Computed values

Crystal & Symmetry & Case & expt. & Functional & Remark & Result \\
\hline
CaTiF6 & Fm-3m & - & - & HSE06 & - & formation enthalpy -3.83 eV per atom \\
BaPbF4 & P4/mmm & - & - & MS1 & - & formation enthalpy -3.10 eV per atom \\
NbMo2C2N & Amm2 & - & - & HISS & - & bulk modulus B0 394 GPa \\
ordered KTe₀.₅Se₁.₅ & Cc, No. 9 & - & - & r2SCAN & doubtful: it relaxed to a cell whose proportions differ from the given one's by over 8% & bulk modulus B0 13 GPa \\
H4NF & P-43m & +4.5% shear strain between [110] and [001] & - & SevenNet-0 (machine-learned potential) & - & strain energy 0.007 meV atom⁻¹; shearing stress (τ) 0.044 GPa \\
Co₂ZrLaSi₂ & P3̄m1, No. 164 & -3% biaxial strain parallel to (0001) & - & r2SCAN & doubtful: two programs disagree under PBEsol & shortest Zr–neighbor distance in the first coordination shell 2.639 Å \\
Zn₃Cd₄S₆Se & R3m, No. 160 & at a pressure of 4 GPa & - & r2SCAN0 & - & computed energy band gap 2.83 eV \\
Pb₅Sn₃ & P4̄3m, No. 215 & - & - & LDA & - & computed energy band gap 0.00 eV \\
Ni₂V & Cmcm, No. 63 & - & Ni2V (Immm): volume = 11.57 Å³/atom (diffraction) & HSE06 & doubtful & V/N 11.2 A^3/atom \\
ZnCd₂CaSe₄ & R3m, No. 160 & - & - & HISS & - & computed smallest direct gap 2.179 eV \\
w-BN & P63mc & +2.25% shear strain between [1-100] and [11-20] & BN (hexagonal (layered), P63/mmc): smallest direct gap = 6.42 eV (film, 300 K, photocurrent excitation spectroscopy) & PBEsol & - & computed smallest direct gap 8.020 eV \\
indium vanadate-III & - & - & a = 5.758, b = 8.53, c = 6.587 Å (powder X-ray diffraction, on the paper's own axes); InVO4 (phase not stated): density = 4.61 g/cm³ (crystalline phase) & r2SCAN & - & density ρ 4.690 g/cm³; mean nearest-neighbour distance 1.776 Å; unit cell dimension a 5.745 Å; lattice constant b 8.523 Å; lattice parameter c 6.645 Å; mean In-site bond distance (CN = 6) 2.165 Å \\
In₂YLa₅N₂ & I4/mmm, No. 139 & - & - & SevenNet-0 (machine-learned potential) & - & C44 20.23 GPa; Poisson's ratio (Hill) 0.351; speed of sound (longitudinal, polycrystalline) 3.941 km s⁻¹; isotropic aggregate VS 1.887 km s⁻¹; Debye temperature from elastic constants 212.3 K \\
Mo₅Sc & C2/m, No. 12 & -0.75% biaxial strain parallel to (001) & - & r2SCAN & - & min. optical phonon freq. at Γ (imag. as negative) 145.7 cm⁻¹ \\
RbAgPo & P4/nmm & - & - & rSCAN & - & harmonic average of the effective mass of holes over crystal directions 0.229 m0 \\
InCu₄Lu & F4̄3m, No. 216 & +3.6% biaxial strain parallel to (001) & - & r2SCAN & without LO-TO splitting & highest Γ-point phonon frequency 258 cm⁻¹ \\